First-principles data

CaY6Li in P-6m2 | PBEsol | volume: 31 Å³/atom
β-Si₃N₄, uniaxially strained by +1% along [11̄00] | GFN1-xTB (tight binding) | volume: 11 Å³/atom; vs experimental value: unstrained Si3N4 (P63/m): volume 10.39 Å³/atom (150 K, diffraction)
M'-type YTaO₄, (001) plane strained biaxially by -3.6% | PBEsol | volume: 12 Å³/atom; vs experimental value: unstrained YTaO4 (P2/c): volume 12.21 Å³/atom (diffraction)
ScCu4Al8 in I4/mmm | rev-vdW-DF2 | volume: 15 Å³/atom